First-principles data

hybrid DFT (HSE06) predicts that ordered Cd₀.₂₅Zn₀.₇₅O [P3m1] has a calculated band gap Eg of 1.64 eV. When Cd0.25Zn0.75O (alloy, P63mc) is measured, the band gap is 2.46 eV (film, near-band-edge luminescence).

DFT (r2SCAN) gives Zr₃Mo₃C₂N₄ [P3̄m1] a calculated band gap Eg of 0.00 eV.

HSE06@PBE predicts that rocksalt lithium hydride has a calculated band gap Eg of 3.98 eV.

DFT (PBE) gives CoPtPdMn [Pmmm] (uniaxial strain ∥ [010]: -1.6%) a calculated band gap Eg of 0.00 eV.